Computed values

## cubic Co₂AlGe in Fm3̄m, cubic
r2SCAN meta-GGA results
volume: 12 Å³ per atom

## cubic CdPt₃O₄ in Pm3̄n, cubic
DFT (PBEsol) results
calculated density: 13.12 g/cm3
signed distance to the hull of all other phases (positive above): 159 meV per atom
total DOS at the Fermi energy: 0.17 per eV per atom

## TiF2 in P63/mmc
GW (G₀W₀@r2SCAN) results
computed E_gap: 2.1 eV

## tetragonal ThRuAsO in P4/nmm, tetragonal
isotropic Eliashberg theory in PBEsol results
T_c (isotropic Migdal–Eliashberg): 8.7 K

## YbFe3NiSb12 in R-3
r2SCAN meta-GGA results
remark: with spin-orbit coupling
signed distance to the hull of all other phases (positive above): 42 meV per atom

## L-SbOF in Pnma, orthorhombic
r2SCAN meta-GGA results
shear modulus G: 10 GPa
Young's modulus (Y): 25 GPa

## NaCa3Gd4Ti3Ta4NbO28 in P2/m
r2SCAN meta-GGA results
volume: 12 Å³ per atom

## orthorhombic PbW₂Re₂O₁₂ in Fmmm, orthorhombic
r2SCAN meta-GGA results
calculated density: 8.43 g/cm3
signed distance to the hull of all other phases (positive above): 56 meV per atom
atomization energy per atom: 5.93 eV atom⁻¹
total DOS at the Fermi energy: 0.26 per eV per atom

## tetragonal WRe₄Al₄ in I4/mmm, tetragonal
r2SCAN meta-GGA results
bulk modulus B: 245 GPa

## K2MgSb in Cmcm
r2SCAN, from the optical spectrum results
Drude plasma frequency: 1.83 eV

## Al4AsP3 in P63mc
r2SCAN+rVV10 results
bulk modulus B: 88 GPa

## zircon-type NbBO₄, temperature: 300
r2SCAN meta-GGA results
r2SCAN-BTE phonon thermal conductivity at 300 K, maximised over all directions: 46.24 W/(m·K)
average lattice thermal conductivity κ_L at 300 K without isotope scattering (Boltzmann transport equation, r2SCAN): 38.62 W/(m·K)
proportion of heat-carrying phonon scattering due to four-phonon interactions in an r2SCAN BTE calculation at 300 K: 2.3 %
phonon mean free path at 50% cumulative lattice thermal conductivity at 300 K (BTE, r2SCAN): 108.6 nm
a-axis lattice thermal conductivity at 300 K (r2SCAN, phonon BTE): 34.55 W/(m·K)
κ_lat,b (300 K, BTE, r2SCAN): 34.55 W/(m·K)

## tetragonal MgV₂O₄ in I4₁/a, tetragonal
r2SCAN+U results
total magnetic moment per atom: 0.0 μB/atom

## monoclinic Cu₂IrO₅ in C2/c, monoclinic
Meep, on r2SCAN results
WGP extinction ratio at 365 nm: 10.1 dB
wire-grid polarizer transmittance at 365 nm: 62 %

## ZnBe3Te4 in I212121, (104) surface
r2SCAN meta-GGA results
specific surface energy: 0.4 J m-2

## triclinic NbVO₂Cl₄ in P1, triclinic
r2SCAN meta-GGA results
total magnetic moment per atom: 0.0 μB/atom

## tetragonal Li₂MgMn₃GeAs₂ in P4/nmm, tetragonal
r2SCAN meta-GGA results
bulk modulus B: 51 GPa

## PaNi4As2 in P42/mnm
r2SCAN meta-GGA results
bulk modulus B: 181 GPa

## monoclinic NaBiS₂ in C2/c, monoclinic
G0W0 with spin-orbit coupling results
computed E_gap: 0.9 eV
measured: NaBiS2 (alloy, Fm-3m): band gap 1.4 eV (nanostructure, optical absorption)

## BeCP2 in I-42d
HSE06 hybrid DFT results
heat of formation: 0.0 eV atom⁻¹

## cubic Sc₄O₃N in Pm3̄m, cubic, spin-orbit: if heavy
isotropic Eliashberg theory in r2SCAN results
T_c (iso. Eliashberg, r2SCAN, incl. any SOC correction): 4.6 K

## grumiplucite (Bi₂HgS₄)
DD-r2SCANH with spin-orbit coupling results
computed E_gap: 1.5 eV
measured: band gap 1.41 eV (powder, diffuse reflectance)

## cubic La₄Rh₆O₁₉ in I23, cubic
r2SCAN meta-GGA results
shear modulus G: 64 GPa
Young's modulus (Y): 165 GPa

## trigonal YSiS in P3m1, trigonal
r2SCAN meta-GGA results
total magnetic moment per atom: 0.0 μB/atom